Simulation summary

[HSE06+D3] AgHg2InTe4 in I-42m, no. 121, temperature: 300: κL,c (300 K, BTE, HSE06) = 0.80 W/m·K
[HSE06] Al4B6O15 in R3, temperature: 300: κL,c (300 K, BTE, HSE06) = 22.70 W/m·K
[HSE06] CuAlTe2 in I-42d, temperature: 300: κL,c (300 K, BTE, HSE06) = 8.47 W/m·K; vs measured: thermal conductivity = 5.6 W/(m K) (300 K, less the electrons' part)
[HSE06] wolframite-type GaTaO4 in P2/c, no. 13, temperature: 300: κL,c (300 K, BTE, HSE06) = 11.12 W/m·K